{"formula": "rutile MoO2", "sg": "P42/mnm", "case": "(100) surface, 4.6 Å film", "xc": "PBE", "remark": "doubtful: it includes the strain energy of another functional's geometry", "surface formation energy [J/m2]": 1.25}
{"formula": "(010) Ta2VC3 surface", "sg": "Immm, No. 71", "case": "10.9 Å film", "xc": "PBEsol", "avg. NN distance r_NN [Å]": 2.110, "z_max − z_min of the slab's atomic positions [Å]": 8.820, "separation of the closest pair of atoms [Å]": 2.010}
{"formula": "NiCu6", "sg": "C2/m, No. 12", "xc": "EAM (force field)", "remark": "without LO-TO splitting", "highest optical phonon frequency at Γ [1/cm]": 255}
{"formula": "Ti2HfCN2", "sg": "P-3m1, No. 164", "case": "Bi dopant on a Ti site (BiTi), 1 in 8", "xc": "r2SCAN", "mean density of states in a window of roughly ±0.4 eV centred on E_F [states/eV per atom]": 0.304}
{"formula": "(100) MnCoF4 surface", "sg": "Cmmm, No. 65", "case": "10.1 Å film", "xc": "r2SCAN", "remark": "not the ground state; doubtful: it includes the strain energy of another functional's geometry", "surface formation energy [J/m2]": 0.76}
{"formula": "smithsonite (ZnCO3)", "sg": "R-3c", "xc": "PBEsol", "cell volume per atom [A^3/atom]": 9.3, "experimental value": "volume 9.39 Å³/atom (diffraction)"}
{"formula": "Ga2AlP2As", "sg": "Cm, No. 8", "xc": "SevenNet-0 (machine-learned potential)", "bulk modulus B_0 [GPa]": 75}
{"formula": "Sc2InN3", "sg": "C2/m, No. 12", "xc": "PBE", "ε(0)": 51.9}